First-principles data

Q: What does AM05 give for ordered Hf0.75Ti0.25N [Pm-3m]?
A: The density of states within about 0.2 eV of the Fermi level is 0.383 states/eV per atom.

Q: What does WC give for Ti2CuAl [Pmmm] (remark: doubtful)?
A: The mean Fermi velocity is 3.006 10⁵ m/s.

Q: What does DFT (LDA) give for KAg2SbTe4 [I-42m]?
A: The volume is 35 Å³/atom.

Q: What does r²SCAN+rVV10 give for ordered Ta0.5Nb0.5N [C2] (ε_biax = -1% in the (010) plane)?
A: The calculated band gap is 0.0 eV.

Q: What does RPBE give for NiCuAl [I4mm] (ε_biax = +2% in the (100) plane)?
A: The density of states within about 0.2 eV of the Fermi level is 0.453 states/eV per atom and the mean Fermi velocity is 6.238 10⁵ m/s.

Experiment gives Al (Fm-3m) at ambient pressure a plasma energy of 14.76 eV (Drude fit to measurements, epsilon infinity taken as 1) and a product of resistivity and mean free path of 7.6 10⁻¹⁶ Ω m² (single crystal, by Fuchs' model, residual resistivity against thickness).
Q: What does DFT-PBEsol give for aluminum (at a pressure of 16 GPa)?
A: The density of states within about 0.2 eV of the Fermi level is 0.342 states/eV per atom, the mean Fermi velocity is 14.76 10⁵ m/s, the Drude plasma energy (mean over directions) is 12.43 eV and the resistivity times mean free path, ρλ (mean over directions) is 5.146 10⁻¹⁶ Ω m².

Task: estimate the DFT-PBE result for RuCo3Si8 [R-3m] ([1-100] axis strained uniaxially by +1.2%).
Answer: lattice constant a 3.816 Å, lattice constant c 38.71 Å, density 5.177 g/cm³, mean distance to the nearest neighbour 2.313 Å, shortest distance from Co to its first shell of neighbours 2.262 Å and longest distance from Co to its first shell of neighbours 2.347 Å

Q: What does DFT-PBEsol give for ZrTaTi2Si4 [Pmmm] (ε_biax = -3.6% in the (100) plane)?
A: The density of states within about 0.2 eV of the Fermi level is 0.574 states/eV per atom, the energy relative to the unstrained cell is 27.83 meV/atom and the mean in-plane stress, positive in tension is -7.661 GPa.

Task: estimate the GW (G0W0 from PBE) result for ordered Sn0.25Ge0.75Se [Pm].
Answer: calculated band gap 0.8 eV

In experiments on Sr2TiO4 (I4/mmm), the band gap is 3.46 eV (K2MgF4-type layered perovskite, powder, diffuse reflectance spectroscopy).
Task: estimate the B3LYP result for layered perovskite strontium orthotitanate.
Answer: calculated band gap 3.8 eV

Task: estimate the PBE0@PBE result for Li5PO [F-43m].
Answer: calculated smallest direct gap 2.063 eV

Task: estimate the GW (G0W0 from PBEsol) result for ordered Ga0.5Al0.5N [P3m1] (+2% strain along [11-20], no Poisson relaxation).
Answer: calculated smallest direct gap 4.108 eV

Q: What does PET-OMat-S (machine-learned potential) give for orthorhombic zinc germanium nitride (+3% biaxial (001) strain at constant perpendicular cell length)?
A: The energy relative to the unstrained cell is 24.28 meV/atom and the mean in-plane stress, positive in tension is 10.26 GPa.

In the lab, MoSSe (P3m1) shows an optical gap of 1.78 eV (film, 1 layer, 0 K, photoluminescence of the neutral exciton).
Q: What does optB88-vdW give for MoSSe [P63mc]?
A: The calculated band gap is 0.8 eV.

Q: What does DFT-PBEsol give for TaNb3As2P2 [Pmm2] (+1.2% uniaxial strain along [001])?
A: The volume is 16 Å³/atom.

Q: What does DFT-PBEsol give for AgNiAsCl [R3m]?
A: The volume is 17 Å³/atom.

Q: What does DFT (LDA) give for TaW2MoS8 [Pmm2] ([100] axis strained uniaxially by +2.4%)?
A: The density of states within about 0.4 eV of the Fermi level is 0.220 states/eV per atom.

As measured, LaIr3B2 (P6/mmm) has a band gap of 0 eV (CaCu5 type (hP6), a metal, no gap).
Q: What does DFT-r2SCAN give for LaIr3B2 [P6/mmm]?
A: The calculated band gap is 0.0 eV.

Task: estimate the DFT-PBE result for yttrium platinum antimonide [F-43m] (remark: without LO-TO splitting).
Answer: top optical phonon 175 cm-1

Q: What does PBE+U give for Ni4TiSiO8 [F-43m]?
A: The net moment is 0.6 μB/atom.

Q: What does DFT-PBE give for a two-dimensional (2D) nanosheet of bismuth selenide?
A: The ionization energy is 6.0 eV.

As measured, Li3Sb (Fm-3m) has a smallest direct gap of 3.1 eV (film, optical).
Task: estimate the GLLB-SC result for hexagonal lithium antimonide.
Answer: calculated smallest direct gap 2.671 eV

Task: estimate the PW91 result for ordered Sc0.625In0.375N [Pmm2] ([010] axis strained uniaxially by +0.8%) (remark: doubtful).
Answer: hole mass (harmonic mean over directions) 0.428 m_e

Task: estimate the SevenNet-l3i5 (machine-learned potential) result for BaLaRu2O6 [Fm-3m].
Answer: bulk modulus 171 GPa